crystal; symmetry; theory; theoretical band gap [eV]; observed
triclinic SnHgAg2TeSe3; P1; r2SCANh; 0.57; -
monoclinic Hg2MgTe3; Cc; HSE06 with spin-orbit coupling; 0.76; -
cubic BeLiAs; F-43m; r2SCANh; 1.75; -
CuPt-ordered GaAlAs2; R3m; G0W0 with spin-orbit coupling; 1.79; -
tetragonal Zn3Au3Ag2; P4mm; r2SCAN; 0.00; -
BiScO3; C2/c; HSE06; 3.81; -
cubic IrMoHf2; Fm-3m; r2SCAN; 0.00; -
orthorhombic SnInAgS4; Imma; HSE06; 1.45; -
antiperovskite Sr3GeO; Pnma; PBE0; 1.31; -
hexagonal Pb3Y5; P63/mcm; r2SCAN; 0.00; -
wulfenite (MoPbO4); I41/a; HSE06; 3.61; -
trigonal In2Sc4O9; P-3c1; HSE06; 5.47; -
Tl2SiSe3; P-1; HSE06; 2.21; Tl2SiSe3 (phase not stated): band gap 2.1 eV
hexagonal Al3LuC3; P63/mmc; HSE06; 0.70; -
tetragonal InAsS4; I-4; HSE06; 2.93; -
hexagonal Ni6GeSb; P-6m2; r2SCAN; 0.00; -
tetragonal In2CuAsTe2; I-4m2; r2SCAN+rVV10; 0.13; -
orthorhombic ZnSrO2; Pnma; evGW0; 4.78; ZnSrO2 (Pnma): band gap 3.95 eV (nanostructure, optical absorption edge)
hexagonal Bi3OTe3; P63/m; HSE06; 0.00; -
trigonal Mg2CaN2; P-3m1; DD-r2SCANH; 3.99; band gap 3.25 eV (powder, optical reflectance)
orthorhombic VPaO5; Pbcm; r2SCAN; 1.95; -
WZ GaAs; -; HSE06; 1.35; GaAs (phase not stated): band gap 1.4 eV (direct, absorption edge)
rhombohedral Sr4Ba3O7; R-3m; HSE06; 4.05; -
monoclinic Zn2MgSe3; Cc; TASK; 3.42; -